Computed values

TaSnS4 (P-6m2) | r2SCAN+D3(BJ) | theoretical VBM–CBM gap: 0.00 eV
B8 FeO (P63/mmc), +1.5% axial strain in the [11-20] direction | PET-OMat-S (machine-learned potential) (remark: doubtful: it relaxed to a cell whose proportions differ from the given one's by over 8%) | strain energy: -3.185 meV/atom | longitudinal stress in uniaxial tension (+) or compression (−): 2.303 GPa
Os2Si3 (P-4c2) | HSE06 | theoretical VBM–CBM gap: 1.34 eV; vs measured: Os2Si3 (orthorhombic, Pbcn): band gap 2.3 eV
PtNiAuZn (F-43m) | PET-OMat-S (machine-learned potential) | formation energy per atom: -0.19 eV/atom
SnGe3HfSiN8 (Pm) | PBE | theoretical VBM–CBM gap: 1.44 eV
ordered W0.5Mo0.5O3 (Cmm2) | PBEsol | theoretical VBM–CBM gap: 1.09 eV
PtBiSb (R3), -1.5% (0001) biaxial strain | PET-MAD-S 1.6 (machine-learned potential) | strain energy: 5.680 meV/atom | average in-plane stress (tensile positive): -2.540 GPa
WTaSe2Te2 (P3m1) | PBE (remark: doubtful: it includes the strain energy of another functional's geometry) | formation energy per atom: -0.36 eV/atom
Cr2Au3TlPb10 (C2) | PBE | volume per atom: 27.5 A^3/atom
Li3Bi (P63/mmc) | LDA | G_H: 23.76 GPa | modulus of elasticity (Hill average): 56.02 GPa | elastic stiffness coefficient c11: 74.40 GPa | elastic stiffness coefficient c12: 16.43 GPa | elastic stiffness coefficient c13: 1.85 GPa
MoO3, 2D sheet, uniaxial strain of -1% in the sheet plane, transverse to the shortest primitive vector | PBE | strain energy: 0.636 meV/atom | 2D uniaxial stress σ (positive in tension): -0.936 N/m
VW7N8 (P3m1) | PBEsol | volume per atom: 9.8 A^3/atom
fluorite-type PbF2 | PET-MAD-S 1.6 (machine-learned potential) | volume per atom: 17.4 A^3/atom; vs measured: volume 17.38 Å³/atom (diffraction)
BiRuO3 (R3c), +2.4% axial strain in the [0001] direction | r2SCAN | density of states within about 0.2 eV of the Fermi energy: 0.649 states/eV per atom | strain energy: 0.990 meV/atom | longitudinal stress in uniaxial tension (+) or compression (−): 1.319 GPa
In5P4As (R3m), +2.25% shear strain between [0001] and [1-100] | LAK | reciprocal of the direction-averaged inverse hole effective mass: 0.198 m₀ | strain energy: 1.227 meV/atom | shear stress τ: 0.642 GPa
ordered Mg0.5Zn0.5Se (P3m1), +1.6% (0001) biaxial strain | PBEsol | strain energy: 3.478 meV/atom | average in-plane stress (tensile positive): 1.484 GPa
ordered Cd0.5Zn0.5Cl2, 2D sheet | PBE | formation energy per atom: -1.16 eV/atom
W3Mn (Pm-3n) | PBE (remark: doubtful) | volume per atom: 14.8 A^3/atom
beta-InSe | PBE+D3(BJ) | formation energy per atom: -0.48 eV/atom; vs measured: InSe (phase not stated): formation enthalpy -28 kcal/mol (298 K)
Na2Mn2AsSb (P4mm), -2.4% axial strain in the [110] direction | PBEsol (remark: doubtful: the gap is so narrow that the bands may be crossed or inverted) | theoretical VBM–CBM gap: 0.13 eV
monoclinic AlNbO4 (C2/m) | HSE06@PBE | theoretical VBM–CBM gap: 5.68 eV
NbP4 (P4/mmm) | PBE | density of states within about 0.4 eV of the Fermi energy: 0.386 states/eV per atom | maximum zone-centre vibrational frequency of the computational cell: 444.3 1/cm | G_H: 73.52 GPa | modulus of elasticity (Hill average): 183.6 GPa | ν_VRH: 0.248 | longitudinal sound velocity v_l (polycrystalline): 7.167 km s⁻¹
In2GeSiO7 (Cm), -1% uniaxial strain along [100] | PBEsol (remark: doubtful) | reciprocal of the direction-averaged inverse hole effective mass: 2.124 m₀
Al6N5As (Pm) | PBEsol | density of states within about 0.4 eV of the Fermi energy: 0.067 states/eV per atom